DFT results

Formula  Space group  Case  observed  Theory  Remark  Result
Cl  Cmce  +2.25% uniaxial strain along [100]  unstrained Cl (Cmce): volume = 28.35 Å³/atom (100 K, diffraction)  rev-vdW-DF2  -  volume 26.0 A^3/atom
monoclinic In3Al3S2Te4  Cm, no. 8  -  -  r2SCAN+D3(BJ)  -  volume 31.1 A^3/atom
tetragonal W2CoNiAl4  P4mm, no. 99  -  -  GGA-PBEsol  -  formation energy -0.26 eV/atom
monoclinic CsKGe2H6  Pm, no. 6  -  -  GGA-PBEsol  -  formation energy -0.16 eV/atom
Ga2Al2NP3  Cm  -  -  GGA-PBEsol  -  volume 17.4 A^3/atom
monoclinic PtCuF4  C2/m, no. 12  on the lattice of PtAgF4  -  PBEsol+DMFT  -  calculated energy band gap 1.65 eV
orthorhombic cerous bromide (CeBr3)  Cmcm, no. 63  -  -  TASK  -  maximum local spin moment 1.018 μB
monoclinic Cu2GeSn3O6  Cm, no. 8  -  -  HLE16  -  effective mass of electrons 0.37 m_0
hexagonal Ta4InSnC2  P-6m2, no. 187  -  -  HSEsol  -  elastic stiffness c33 325.2 GPa; elastic stiffness c44 122.7 GPa; Poisson's ratio from the Hill-averaged bulk and shear moduli 0.273; longitudinal sound velocity vl (polycrystalline) 5.085 km/s; transverse elastic wave velocity in the polycrystal 2.843 km/s; elastic Debye temperature θD 380.4 K
rhombohedral Hg3ZnTe4  R3m, no. 160  -  -  CHGNet 0.3.0 (machine-learned potential)  -  volume 34.8 A^3/atom
tetragonal La2PAs  P4/mmm, no. 123  -  -  BEEF-vdW  doubtful: it includes the strain energy of another functional's geometry  energy relative to the R-3m ordering 6.341 meV atom⁻¹
tetragonal Gd3TiO  P-4m2, no. 115  -  -  GGA-PBEsol  doubtful  elastic stiffness c33 130.2 GPa; elastic stiffness c44 49.26 GPa; maximum zone-centre vibrational frequency of the computational cell 406.9 cm-1; maximum local spin moment 6.937 μB; Poisson's ratio from the Hill-averaged bulk and shear moduli 0.264; longitudinal sound velocity vl (polycrystalline) 4.002 km/s
rhombohedral Na4ZnP2  R-3m, no. 166  on the lattice of Na4ZnAs2  -  HSE12  -  calculated direct band gap 1.746 eV
Cs3KRb2O6  Imm2  -  -  HSE  -  calculated direct band gap 3.389 eV
orthorhombic Co5Ti6  Immm, no. 71  on the lattice of Co5Al6  -  GGA-PBEsol  -  elastic Debye temperature θD 387.6 K
SbGaF6  R-3  -  -  r²SCAN  doubtful  effective mass of electrons 0.70 m_0